First-principles data

According to DFT-PBEsol, Si3C2Ge (space group P3m1) has an enthalpy of formation of 0.04 eV/atom.

According to EAM (force field), Ta3W4Ag (space group Pm) has an atomic volume of 17.0 Å^3/atom.

At the DFT-PBE level, hafnium(IV) silicate (space group P-3m1, no. 164) (on the lattice of GeSiO4) shows an average nearest-neighbor distance of 1.660 Å.

According to DFT-HSE06, AlIn2P3 (space group I-4m2, no. 119) has a calculated minimum direct band gap of 2.003 eV.

According to PET-OMat-S (machine-learned potential), δ-WN (space group P-6m2) (+1% uniaxial strain along [1-100], other dimensions held) (remark: without LO-TO splitting) has a top zone-centre optical mode of 384 cm^-1.

At the SevenNet-l3i5 (machine-learned potential) level, ordered Sc0.75Al0.25N (space group R-3m, no. 166) shows an atomic volume of 10.8 Å^3/atom.

At the DFT-PBEsol level, hexagonal diamond elemental silicon shows a polycrystalline shear modulus in the Voigt-Reuss-Hill approximation of 60.68 GPa, a VRH Young's modulus of 149.8 GPa, a ΔE vs. the cubic diamond phase of 9.71 meV/atom, an isotropic Poisson ratio (VRH) of 0.234 and a Vickers hardness H_V from an empirical formula of 9.163 GPa. Measurements on Si (Fd-3m) find a shear modulus of 64.1 GPa and a Young's modulus of 160 GPa (roughly). Measurements on Si (cubic, Fd-3m) find a Poisson's ratio of 0.28. Measurements on Si (diamond, Fd-3m) find a Knoop hardness of 1150 kgf/mm² (300 K).

At the DFT-PBEsol level, ordered Li0.75Na0.25 (space group Fm-3m, no. 225) shows an elastic tensor component C44 of 9.23 GPa and an isotropic Poisson ratio (VRH) of 0.357.

At the PBE+U level, CrYNaO4 (space group Pbcm, no. 57) shows a lattice constant a of 12.00 Å, a unit cell dimension b of 5.454 Å and a c lattice constant of 5.281 Å.

At the Buckingham (force field) level, rutile (titanium(IV) oxide) (-2% biaxial strain in the (001) plane) shows an atomic volume of 9.9 Å^3/atom. As measured, unstrained TiO2 (P42/mnm) has a volume of 10.41 Å³/atom (diffraction).

According to PET-MAD-S 1.6 (machine-learned potential), SnGeSi4 (space group Imm2, no. 44) has an enthalpy of formation of 0.09 eV/atom.

At the PET-OMAD-S (machine-learned potential) level, AlBaGe (space group P-6m2, no. 187) (+0.75% biaxial strain in the (0001) plane) (remark: without LO-TO splitting) shows a top zone-centre optical mode of 326 cm^-1.

According to mBJ, ordered Zn3Ga0.5Al1.5O6 (space group Cm, no. 8) has an effective mass of electrons of 0.39 m_0.

According to DFT (LDA), Sn3Pb4Se7 (space group R-3m, no. 166) has a calculated bandgap of 0.00 eV.

According to DFT (LDA), ordered PbS0.5Se0.5 (space group P4/mmm, no. 123) has an enthalpy of formation of -0.55 eV/atom.

At the TPSS level, ZnY2P2Br2 (space group R3m, no. 160) (remark: doubtful: the gap is so narrow that the bands may be inverted) shows a directionally averaged hole effective mass (harmonic mean) of 2.108 m_0.

At the DFT-HSE06 level, ordered Hf0.5Ti0.5O2 (space group P21212, no. 18) shows a calculated minimum direct band gap of 4.238 eV.

According to DFT-r2SCAN, MgCdZn4O6 (space group P2/m) (+1.6% biaxial strain in the (001) plane, other dimensions held) has an effective mass of electrons of 0.21 m_0.

According to DFT-PBEsol, PtPdSi (space group Amm2) (+1.6% biaxial strain in the (001) plane, other dimensions held) has a N(E) within ~0.2 eV of E_F of 0.226 states/eV per atom, a strain energy of 9.914 meV/atom and a mean in-plane stress σ_∥ (positive = tensile) of 6.765 GPa.

According to SevenNet-0 (machine-learned potential), Os2P2NCl (space group Pc, no. 7) has an atomic volume of 13.9 Å^3/atom.

According to r2SCAN+rVV10, Pb2AlTaO6 (space group Fm-3m) (on the lattice of Ba2AlTaO6) has a calculated bandgap of 3.17 eV.

According to DFT-PBEsol, pyrochlore-type lanthanum zirconium oxide (-3% uniaxial strain along [110], other dimensions held) has an average nearest-neighbor distance of 2.135 Å, a minimum first-shell distance around O of 2.062 Å and a longest O–neighbour distance in the first coordination sphere of 2.312 Å.

At the HSE03 level, elpasolite cesium lithium lanthanum chloride (at 1.5 GPa) shows a calculated bandgap of 6.08 eV.

At the PET-OMat-S+D3(BJ) (machine-learned potential) level, ordered SnS0.75Se1.25 (space group Cm, no. 8) (Cm order with 54% unlike pairs) shows a total energy with respect to the Cm configuration with 46% unlike-atom pairs of 0.847 meV/atom.

At the DFT-r2SCAN level, B2 NiAl (space group Pm-3m, no. 221) (+4.5% biaxial strain in the (111) plane) shows a N(E) within ~0.2 eV of E_F of 0.428 states/eV per atom, a mean Fermi speed of 7.171 10⁵ m/s, a strain energy of 53.10 meV/atom and a mean in-plane stress σ_∥ (positive = tensile) of 15.09 GPa.

According to DFT-PBEsol, CdMgHF3 (space group Cmcm, no. 63) has a longest H–neighbour distance in the first coordination sphere of 1.781 Å.

According to AM05, Pb2Mg2Ba (space group P4/nmm, no. 129) (remark: doubtful) has a N(E) within ~0.2 eV of E_F of 0.240 states/eV per atom.

At the DFT-PBEsol level, Na2SeO3 (space group P321) (+2.25% biaxial strain in the (0001) plane, other dimensions held) shows a directionally averaged hole effective mass (harmonic mean) of 6.668 m_0, a strain energy of 4.250 meV/atom and a mean in-plane stress σ_∥ (positive = tensile) of 2.289 GPa.

At the r2SCAN+rVV10 level, HfAl2ZnO6 (space group P-3m1, no. 164) shows an effective mass of electrons of 1.56 m_0.

According to PBE+D3(BJ), magnesium monosulfide (space group F-43m, no. 216) (+1.5% uniaxial strain along [111], other dimensions held) (remark: without LO-TO splitting) has a top zone-centre optical mode of 336 cm^-1. Experimentally, unstrained MgS (Fm-3m) has a highest zone-centre phonon of 240 cm⁻¹ (infrared spectroscopy).

According to r2SCAN+D3(BJ)+SOC, zinc-blende silver monobromide has an enthalpy of formation of -0.50 eV/atom. Experimentally, AgBr (bromargyrite, Fm-3m) has a formation enthalpy of -0.5203 eV/atom (298 K).

According to DFT-PBE, Co2NI (space group P3m1, no. 156) (remark: doubtful) has a mass per unit volume of 6.835 g/cm^3, an average nearest-neighbor distance of 2.027 Å, a lattice constant a of 3.330 Å, a c lattice constant of 6.548 Å and a mean distance d_avg of the 4 nearest atoms from the I site of 2.725 Å.